First-principles data

MoFe (space group R3̄m) was studied in DFT (PBE) (remark: not the ground state), where its volume equals 13.6 Å³ per atom. Within r²SCAN+rVV10, BN (space group F-43m) is found to have an energy relative to the P63/mmc structure of 22.50 meV/atom. Li2BrI (space group R3m) was studied in PET-OMat-S (machine-learned potential), where its lowest optical phonon at the zone centre (negative if imaginary) equals 32.86 cm⁻¹. body-centered cubic Ni was studied in DFT (r2SCAN), where its density of states within about 0.2 eV of the Fermi level equals 1.116 states/eV per atom, its mean Fermi velocity equals 3.864 10⁵ m/s, its spin polarisation near the Fermi level equals -72.10 %, its largest spin moment on one atom equals 0.693 μB and its energy relative to the fcc structure equals 119.1 meV/atom. In experiments on Ni (Fm-3m), the ordered moment is 0.6 μB (for Ni, reduced to saturation at 0 K). Within r²SCAN+rVV10, SnGe3 (space group P3m1) (+4.5% shear strain between [1-100] and [11-20]) is found to have an energy relative to the unstrained cell of 6.477 meV/atom and a shear stress of 1.760 GPa. Within DFT (PBE), TaW₃ (space group Ama2) is found to have a lattice constant a of 5.127 Å, a lattice constant b of 7.257 Å, a lattice constant c of 7.260 Å, a density of 18.01 g/cm³, a mean distance to the nearest neighbour of 2.636 Å and a shortest distance from W to its first shell of neighbours of 2.563 Å. Within DFT (r2SCAN), 4H-SiC (space group P63mc) (+1.6% uniaxial strain along [1-100]) is found to have a theoretical band gap of 2.51 eV. As measured, unstrained SiC (4H, P63mc) has a band gap of 3.3 eV (indirect). 2H-Si₀.₅Ge₀.₅ was studied in vdW-DF-C09, where its theoretical smallest direct gap equals 0.445 eV.